{"formula": "ordered Hf0.5Zr1.5N", "sg": "Amm2, #38", "case": "O_N (next to 1 Hf and 5 Zr), 1 of 8 replaced", "xc": "r2SCAN meta-GGA", "lattice parameter a [angstrom]": 3.286, "cell length b [angstrom]": 7.656, "c-axis length [angstrom]": 7.595, "mean dopant-site bond length (CN = 6) [angstrom]": 2.280, "relative change in volume per atom [%]": -0.134}
{"formula": "Cu5Si10GeP14", "sg": "Cm, #8", "xc": "r2SCAN meta-GGA", "lattice parameter a [angstrom]": 12.15, "cell length b [angstrom]": 11.12, "c-axis length [angstrom]": 9.028}
{"formula": "TiMoC", "case": "(110) film, about 8 Å thick", "xc": "DFT (PBEsol)", "lattice parameter a [angstrom]": 5.966, "cell length b [angstrom]": 8.507, "average distance from each atom to its closest neighbor [angstrom]": 2.032, "height difference Δz between the highest and lowest atoms [angstrom]": 5.933}
{"formula": "potassium difluorophosphate (KPO2F2)", "sg": "Pnma, #62", "xc": "HSE06 hybrid DFT", "lattice parameter a [angstrom]": 8.118, "cell length b [angstrom]": 6.213, "c-axis length [angstrom]": 7.832, "observed": "a = 8.039, b = 6.205, c = 7.635 Å (X-ray diffraction, on the paper's own axes)"}
{"formula": "B-niobia", "case": "Y_Nb, Y doping level: 12.5%", "xc": "r2SCAN meta-GGA", "lattice parameter a [angstrom]": 12.93, "cell length b [angstrom]": 4.947, "c-axis length [angstrom]": 5.711, "mean dopant-site bond length (CN = 6) [angstrom]": 2.237, "relative change in volume per atom [%]": 3.978}
{"formula": "ordered Hf0.5Ti0.5As0.5P0.5", "sg": "P6_3mc, #186", "case": "Te_P, 1 of 8 replaced", "xc": "r2SCAN meta-GGA", "lattice parameter a [angstrom]": 3.684, "c-axis length [angstrom]": 12.21, "mean dopant-site bond length (CN = 6) [angstrom]": 2.754, "relative change in volume per atom [%]": 2.522}
{"formula": "hexagonal gallium(II) telluride", "case": "Ta_Te, 1 of 16 replaced", "xc": "r²SCAN+D3(BJ)", "lattice parameter a [angstrom]": 4.054, "c-axis length [angstrom]": 16.05, "mean dopant-site bond length (CN = 3) [angstrom]": 2.666, "relative change in volume per atom [%]": -6.286}
{"formula": "SrCu3Si2", "sg": "P63/mmc", "xc": "r2SCAN meta-GGA", "lattice parameter a [angstrom]": 4.030, "c-axis length [angstrom]": 14.39, "ρ_calc [g/cm^3]": 5.487, "average distance from each atom to its closest neighbor [angstrom]": 2.528, "shortest interatomic contact [angstrom]": 2.357}